Q: What does PBEsol give for the (110) facet of B2 MnNi (Pm-3m) (10.1 Å film)?
A: The work function is 4.75 eV.

Q: What does PET-OMat-S (machine-learned potential) give for Ru3NiSi8 (Pm-3m)?
A: The shear modulus (Hill average) is 50.69 GPa, the Young's modulus (Hill average) is 137.5 GPa and the highest zone-centre vibration of the computed cell is 364.1 cm⁻¹.

Q: What does PBE give for the (001) facet of MoPt2-type Pt2V (4.2 Å film)?
A: The surface energy is 2.24 J/m2.

Q: What does r²SCAN give for B substituting for C (site 2 of 2) in SnC (P63mc) (6.25% B)?
A: The computed widest gap near the Fermi level is 0.817 eV and the computed gap between filled and empty levels is 0.000 eV.

Q: What does LDA give for the (11-20) facet of WC-type niobium nitride (7.3 Å film) (remark: doubtful: it includes the strain energy of another functional's geometry)?
A: The surface energy is 3.65 J/m2.

Q: What does PBEsol give for a nanosheet of antimony oxybromide (SbOBr)?
A: The computed band gap is 1.70 eV.

Q: What does SevenNet-0 (machine-learned potential) give for ReHgO3 (Pm-3m)?
A: The elastic constant C11 is 182.1 GPa, the elastic constant C12 is 195.8 GPa and the elastic constant C44 is 36.85 GPa.

Q: What does PBEsol give for GeSi2O6 (C2)?
A: The lattice constant a is 8.666 Å, the lattice constant b is 4.931 Å, the lattice constant c is 5.511 Å and the β of the conventional cell is 90.65 °.

Q: What does PBEsol give for the neutral Ge vacancy (next to 3 Ge and 1 Si) in Ge2Si (C2/m) (under +0.5% of biaxial strain in the (001) plane ({311} on the underlying cubic axes), 36-atom cell)?
A: The mean outward shift of the defect site's first shell of neighbours is -0.251 Å and the largest shift of a host atom is 0.302 Å.

Q: What does LDA give for the (010) facet of NbVS4 (Cmmm) (16.6 Å film)?
A: The work function is 5.62 eV.

Q: What does PBEsol give for the (010) surface of HgZn3S4 (Cm) (3.9 Å film)?
A: The mean distance to the nearest neighbour is 2.268 Å, the distance between the film's outermost nuclei is 2.702 Å and the shortest distance between two atoms is 2.238 Å.

Q: What does PW91 give for the (010) surface of PtNiSi2 (Pmn21) (10.8 Å film)?
A: The density of states within about 0.2 eV of the Fermi level is 0.339 states/eV per atom.

In experiments on Sn2Au4K (I-4c2), the volume is 22.86 Å³/atom (diffraction).
Task: estimate the PET-OMAD-S (machine-learned potential) result for Sn2Au4K (I4/mcm).
Answer: volume 22.9 Å³/atom

Q: What does PBEsol give for substitutional C on the N site (next to 2 Sc and 4 Y) in ScYN2 (C2/m) (6.25% C)?
A: The computed gap between filled and empty levels is 0.000 eV.

Q: What does PBEsol give for a neutral Se vacancy in CuSe2 (Pa-3) (24-atom cell, Se-rich)?
A: The formation energy is 0.98 eV.

Q: What does PBEsol give for thorium diantimonide (ThSb2) (Cmme) (under +1.5% of biaxial strain in the (110) plane)?
A: The lattice constant a is 6.136 Å, the lattice constant b is 6.267 Å and the lattice constant c is 9.134 Å.

Q: What does PBE+SOC give for ordered CuBr0.25Cl0.75 (P-43m)?
A: The longitudinal speed of sound in a polycrystal is 3.762 km/s, the transverse speed of sound in a polycrystal is 1.610 km/s and the elastic Debye temperature is 197.0 K.

Q: What does PBE give for the neutral P vacancy in Al3PAs2 (Imm2) (30-atom cell)?
A: The mean outward shift of the defect site's first shell of neighbours is -0.201 Å and the largest shift of a host atom is 0.280 Å.

Q: What does PBEsol give for AlBi2ScO6 (R3)?
A: The formation energy is -2.29 eV/atom.

Task: estimate the SevenNet-l3i5 (machine-learned potential) result for substitutional Sn on the Sb site in Sb2Se2Te (R-3m) (under +3% of biaxial strain in the (0001) plane (on the ordered crystal's own axes), 1 in 14) (remark: doubtful: it includes the strain energy of another functional's geometry).
Answer: substitution energy -0.36 eV

Q: What does LDA give for As substituting for Ge in Si2CGe (P-4m2) (1 in 8)?
A: The density of states within about 0.4 eV of the Fermi level is 0.135 states/eV per atom.

Q: What does PBEsol+D3(BJ) give for the (11-20) surface of MgSiAs2 (P3m1) (4.0 Å film)?
A: The electron affinity is 4.15 eV.

Task: estimate the PBE result for the neutral Ca vacancy in tetracalcium trialuminate (Ca4Al6O13) (I-43m) (46-atom cell, from the pure elements).
Answer: formation energy 9.61 eV

Experimentally, SiO2 (amorphous) has an electron affinity of 0.9 eV (298 K).
Task: estimate the RPBE result for the (100) facet of stishovite (silica) (P42/mnm) (4.2 Å film).
Answer: electron affinity 4.31 eV

Q: What does PET-OMAD-S (machine-learned potential) give for Nb3Ta3PN5 (C2)?
A: The shear modulus (Hill average) is 171.0 GPa, the Young's modulus (Hill average) is 427.6 GPa, the highest zone-centre vibration of the computed cell is 556.4 cm⁻¹, the energy of mixing from TaNbP2 and TaNbN2 in the C2 structure is 159.3 meV/atom, the Poisson's ratio (Hill average) is 0.250 and the longitudinal speed of sound in a polycrystal is 6.812 km/s.

Task: estimate the r²SCAN result for substitutional Se on the Br site (5-fold site) in tetragonal AuCsBr3 perovskite (1 in 18).
Answer: lattice constant a 7.825 Å, lattice constant c 11.46 Å, mean distance from the doped site to its nearest neighbour 2.354 Å and change in volume per atom 0.402 %

Q: What does HSE06@PBE give for the (11-20) facet of GeSi2 (P-3m1) (3.9 Å film, hydrogen-capped)?
A: The computed smallest direct gap is 2.781 eV.

Q: What does PBE give for a neutral Sn vacancy in GeSnO4 (P21/c) (36-atom cell)?
A: The mean outward shift of the defect site's first shell of neighbours is 0.083 Å and the largest shift of a host atom is 0.303 Å.

Q: What does HSE06 give for the (001) facet of RuSbS (P21/c) (8.6 Å film)?
A: The computed band gap is 0.00 eV.

In experiments on Hf (P63/mmc), the work function is 3.53 eV (thermal work function, thermionic).
Q: What does PBE give for the (11-20) facet of α-hafnium (9.6 Å film)?
A: The work function is 3.18 eV.

Task: estimate the PET-OMat-S (machine-learned potential) result for Cu4CoIrMoW (Amm2).
Answer: highest zone-centre vibration of the computed cell 237.6 cm⁻¹ and energy of mixing from WMoIrCo5 and WMoIrCu5 in the Amm2 structure 31.24 meV/atom

Task: estimate the PBE+D3(BJ) result for the neutral In vacancy in ordered In0.5Ga0.5S (R3m) (28-atom cell, from the pure elements).
Answer: formation energy 2.63 eV